First-principles data

| Crystal | Space group | System | Theory | Remark | Result | expt. |
|---|---|---|---|---|---|---|
| OPu | R-3m | [1-100] axis strained by +2.4%, remaining dimensions unchanged | r2SCAN meta-GGA | - | largest spin moment on one atom 5.025 μB | - |
| Hf₂S₆V | R-3 | at 2 gigapascals | AM05+SOC | - | largest spin moment on one atom 1.012 μB; largest orbital moment on one atom, in size 0.011 μB | - |
| Cr₄S₈Sn | F-43m | ferromagnetic alignment | PBEsol+SOC | - | largest spin moment on one atom 2.776 μB; largest orbital moment on one atom, in size 0.022 μB | - |
| CrCl₂ (chromous chloride) | Cmc2₁ | - | PBEsol+SOC | not the ground state | largest spin moment on one atom 3.659 μB; largest orbital moment on one atom, in size 0.019 μB | CrCl2 (distorted rutile, Pnnm): ordered moment = 3.86 μB (for Cr) |
| NpI3 | - | sheet | DFT (PBEsol) | - | largest spin moment on one atom 3.801 μB | - |
| TiFe2Al | P4/mmm | - | HSE06 hybrid DFT | doubtful | largest spin moment on one atom 2.200 μB | - |
| BrCa₂FeO₃ | P4/nmm | - | MN15-L | not the ground state | largest spin moment on one atom 4.220 μB | - |
| BaCaInO₆Ru | F-43m | in the BaCaRuAlO₆ lattice | rVV10 | - | largest spin moment on one atom 1.934 μB | - |
| CaCo₂O₃ | Cmmm | - | HSE06 hybrid DFT | doubtful: the run may have ended in a false, metastable or unconverged electronic or spin state | largest spin moment on one atom 1.874 μB | - |
| IrO₁₂RuSr₈ | R-3 | - | HSE06 hybrid DFT | - | largest spin moment on one atom 2.101 μB | - |
| AgCoIn₂Ni₂ | Amm2 | - | r2SCAN meta-GGA | - | largest spin moment on one atom 2.182 μB | - |
| HMnOI | Pmc21 | -3% biaxial strain in the (010) plane | HSE06 hybrid DFT | - | largest spin moment on one atom 4.571 μB | - |
| AsMnNaO₄ | I-4 | ferromagnetic alignment | DD-RSH-CAM | - | largest spin moment on one atom 4.630 μB | - |
| K2VCl3F | Immm | spins ferromagnetic | HSE06 hybrid DFT | - | largest spin moment on one atom 2.673 μB | - |
| IrMn₂O₄ | P2/m | - | HSE06 hybrid DFT | - | largest spin moment on one atom 4.433 μB | - |
| CrF₅Mg | C2/c | 90° spiral magnetic order | DFT (PBEsol) | - | largest spin moment on one atom 2.780 μB; energy relative to the parallel start 2.748 meV per Cr atom | - |
| Se₄Te₂VW₂ | P3m1 | - | HSE06+D3(BJ) | - | largest spin moment on one atom 1.444 μB | - |
| CrRbSe₄Sn | P1 | P1 site ordering, fraction of unlike pairs = 67% | r2SCAN meta-GGA | - | largest spin moment on one atom 3.129 μB; energy relative to the Pm order 1.510 meV/atom | - |
| O₅Pr₂S₂Zr₂ | I4/mmm | at 2.5 gigapascals | r2SCAN meta-GGA | - | largest spin moment on one atom 1.867 μB | - |
| AlCoPtRh | Pmmm | 120° spiral magnetic order | DFT (PBEsol) | - | largest spin moment on one atom 1.231 μB; energy relative to the parallel start -14.26 meV per Co atom; density of states within about 0.4 eV of the Fermi level 1.213 states/eV per atom | - |
| S₃SeSnV | Ima2 | +2% (001) biaxial strain | HSE03 | doubtful: the cells may be in different spin or electronic states, so their differences needn't come from the stated change | largest spin moment on one atom 1.419 μB | - |
| FeH₂O₂ | P-3m1 | - | r2SCAN+rVV10 | - | largest spin moment on one atom 3.675 μB | ordered moment = 3.5 μB (for Fe, 10 K, neutron powder diffraction) |
| Cl₆Cu₂Mo | R-3 | - | HSE06+D3(BJ) | - | largest spin moment on one atom 1.782 μB | - |
| MnPt₂Se₆ | C2/m | AFM, alternating (001) planes | rev-vdW-DF2 | - | largest spin moment on one atom 2.977 μB; energy relative to the ferromagnetic start 3.43 meV per Mn atom | - |
| F₆PbV | R-3m | - | revTPSS | - | largest spin moment on one atom 0.933 μB | - |
| infinite-layer NiO₂Y | - | - | DFT (PBEsol) | doubtful | largest spin moment on one atom 0.138 μB | - |
| CaF₆Re | R-3 | -2.4% axial strain in the [0001] direction | DFT-LDA | - | largest spin moment on one atom 2.157 μB | - |
| C₂CuF₆O₆S₂ | P-1 | -0.5% axial strain in the [010] direction | HSE06+D3(BJ) | - | largest spin moment on one atom 0.815 μB | - |
| Mn₃Se₄Tl₂ | Fmmm | - | PBEsol+SOC | not the ground state | largest spin moment on one atom 3.022 μB; largest orbital moment on one atom, in size 0.055 μB | - |
| CuFeIrZn | F-43m | - | PBEsol+SOC | - | largest spin moment on one atom 2.727 μB; largest orbital moment on one atom, in size 0.080 μB | - |
| La₂NiO₁₂Sr₂W₂ | R-3m | at 10 gigapascals | r2SCAN meta-GGA | - | largest spin moment on one atom 1.627 μB | La2NiO12Sr2W2 (R-3) at ambient pressure: ordered moment = 1.84 μB (for Ni, 1.7 K, neutron powder diffraction) |
| IrLa₆O₁₂ | R-3 | +3% (0001) biaxial strain | r2SCAN meta-GGA | - | largest spin moment on one atom 1.664 μB; energy relative to the unstrained cell 18.01 meV/atom; mean in-plane stress, positive in tension 5.872 GPa | - |